Simulation summary

Crystal  Symmetry  Case  Method  Result  experiment
BeSnAsP  I2$_1$2$_1$2$_1$  -  G0W0 with spin-orbit coupling  calculated VBM–CBM gap 1.5 eV  -
AcPtAl$_3$  I4mm  -  DFT (r2SCAN)  D$_{calc}$ 7.81 g/cm3; energy above the lowest-energy combination of other phases -7 meV per atom; energy of cohesion 4.86 eV/atom; N(E$_F$) 0.48 per eV per atom  -
In$_2$GeTe  I$\bar{4}$2d  -  HSE06+D3  net spin moment 0.0 μB/atom  -
Al6C3N2  R-3m  -  hybrid DFT (HSE06)  calculated smallest direct band-gap energy E$_g$,dir 1.27 eV  -
Li3AsO4  Pmn21  -  DFT (r2SCAN)  κ$_L$ along a at room temperature (BTE, r2SCAN) 15.48 W/mK; lattice thermal conductivity along the b axis at room temperature (BTE, r2SCAN) 12.23 W/mK; κ$_{ph}$ ∥ c (300 K, BTE, r2SCAN) 19.02 W/mK; Λ at κ$_{cum}$/κ$_L$ = 0.5 (r2SCAN phonon BTE, 300 K) 48.0 nm; r2SCAN-BTE orientationally averaged lattice thermal conductivity at room temperature in the isotopically pure limit 15.76 W/mK; fractional four-phonon contribution to the inverse lifetime of heat-carrying phonons at room temperature from Boltzmann transport theory at the r2SCAN level 4.5 %  -
Zn$_3$BeS$_4$  I$\bar{4}$2m  (102) surface plane  DFT (r2SCAN)  surface energy per unit area 0.6 J m⁻²  -
ScIrSi  Pnma  -  the Boltzmann equation for a metal (r2SCAN, scaled by Ziman's formula, with PBEsol's spin-orbit correction)  phonon-limited resistivity at 77 K from the Ziman formula (r2SCAN, including any spin-orbit correction) 11.11 micro-ohm cm  -
HfTaN  P3m1  -  DFT (PBEsol)  G-modulus 130 GPa; elastic modulus (E) 332 GPa  -
Co6Si2B  P-62m  -  DFT (r2SCAN)  G-modulus 100 GPa; elastic modulus (E) 262 GPa  -
Sc$_2$Zr$_5$O$_{13}$  R3  -  Boltzmann equation in r2SCAN  relative coherence contribution to the lattice thermal conductivity at room temperature (BTE, r2SCAN) 60.95 %; κ$_{ph}$ anisotropy ratio (max/min, 300 K, r2SCAN-BTE) 1.16; κ$_{lat}$ along the lowest-conductivity axis (T = 300 K, r²SCAN) 1.81 W/mK; mean relative phonon linewidth at room temperature (BTE, r2SCAN) 6.50 %; BTE-calculated mean phonon thermal conductivity κ$_{ph}$ at room temperature using the r²SCAN functional 1.90 W/mK  -
HgGa$_4$As$_4$Se  Imm2  -  r2SCAN+rVV10  mean atomic volume 24 Å³/atom  -
CuInTeS  I2$_1$2$_1$2$_1$  gap: own, wavelength: 589, thickness: 500  r2SCAN with independent particles and r2SCANh's gap, at long wavelengths  long-wavelength refractive index (IPA) 3.046; Δn(ω→0) in the IPA 0.088  -
Rb$_2$BaO$_2$  Pbcn  -  PBE0  E$_f$ -1.5 eV/atom  -
wurtzstannite CZGeS  -  -  DFT (r2SCAN)  calculated smallest direct band-gap energy E$_g$,dir 0.88 eV  smallest direct gap = 2.38 eV (300 K, electrolyte electroreflectance)
Sr$_3$Ti$_5$O$_{12}$  Ia$\bar{3}$d  -  harmonic phonons (r2SCAN+U, with PBEsol+U's Born charges)  minimum Γ-point optical phonon frequency using r2SCAN with a Hubbard U correction (imaginary modes negative) 89 cm^-1; average vibrational frequency from r2SCAN with a Hubbard U correction 350.7 cm^-1; E$_{ZPE}$ (r²SCAN+U) 65.2 meV per atom; highest phonon frequency ω$_{max}$ calculated with r²SCAN+U 818 cm^-1  -
LiMn$_2$P$_3$O$_{10}$  P2$_1$/m  -  Boltzmann equation in r2SCAN+U  relative contribution of phonon coherences to the lattice thermal conductivity at room temperature (BTE, r2SCAN+U) 16.02 %; average frequency-normalised phonon broadening at room temperature from r2SCAN+U Boltzmann transport calculations 2.97 %  -